How well do first-principles methods describe C9H6O3W (P21/m)?

### Volume
| source | value | notes |
|---|---|---|
| r2SCAN+rVV10 | 11.02 Å³/atom | calculated |
| lab | 11.76 Å³/atom | 208 K, diffraction |